We ran HSE06 on Hg3(HF2)F (C2/m) and found that its calculated E_g^dir is 2.55 eV.
We ran HSE06 on cubic perovskite KMgH3 and found that its calculated E_g^dir is 5.82 eV, its mass density is 1.72 g/cc and its energy relative to competing phases is -14 meV atom⁻¹.
We ran r2SCAN on Li2MnS2 (lithium manganese sulfide) (P-3m1) and found that its calculated E_g^dir is 2.43 eV.
We ran HSE06 on CdTiO3 (R3c) and found that its calculated E_g^dir is 4.10 eV. Experiment gives CdTiO3 (Pnma) a band gap of 2.8 eV (powder, diffuse reflectance).
We ran r2SCAN+U on Cs3FeO4 (P-42m) and found that its calculated E_g^dir is 0.95 eV.
When Cs3As (cesium arsenide) (Fm-3m) is calculated with r2SCAN, the calculated E_g^dir is 1.48 eV.
When Ba2(NO3)(OH)3 (P-62m) is calculated with HSE06, the calculated E_g^dir is 4.81 eV, the mass density is 4.00 g/cc and the energy relative to competing phases is -10 meV atom⁻¹.
When K3Zn2Fe2S6 (potassium zinc iron sulfide) (C2/m) is calculated with r2SCAN, the calculated E_g^dir is 1.28 eV.
When Ga2(NH2)F5 (C2) is calculated with HSE06, the calculated E_g^dir is 5.94 eV.
When KNaO (potassium sodium oxide) (C2/m) is calculated with r2SCAN, the calculated E_g^dir is 2.42 eV.
When Th(SO4)2 (I-4m2) is calculated with HSE06, the calculated E_g^dir is 7.16 eV.
We ran HSE06 on SO2 (Aea2) and found that its calculated E_g^dir is 4.84 eV.
We ran HSE06 on Cs2AuAs (cesium gold arsenide) (Cmcm) and found that its calculated E_g^dir is 1.50 eV.
We ran HSE06 on Cs2NaAgBr6 (cesium sodium silver bromide) (I4/m) and found that its calculated E_g^dir is 0.71 eV.
When KMgCl3 (Pnma) is calculated with r2SCAN, the calculated E_g^dir is 5.59 eV.
We ran HSE06 on LiNdS2 (lithium neodymium sulfide) (I41/amd) (remark: 4f levels left out) and found that its calculated E_g^dir is 2.73 eV.